HSEsol run on Cd3As2O8 in #2 finished: V/N = 14.1 A^3/atom; vs measured: Cd3As2O8 (P21/c): volume = 13.91 Å³/atom (diffraction)
SCAN run on YTiAg4 in Cmmm finished: V/N = 18.9 A^3/atom